When GaP (P63mc) is measured, the band gap is 2.19 eV (nanostructure, film, 10 K, photoluminescence excitation). Ta substituting for Ga in wurtzite GaP (P63mc) (1 in 18) was studied in LDA (remark: doubtful), where its computed widest gap in the density of states around EF equals 0.718 eV.
Within r2SCAN, ordered Mg2Zr0.5Ti0.5O4 (P-1) (remark: doubtful) is found to have an electron effective mass of 3.51 m_0.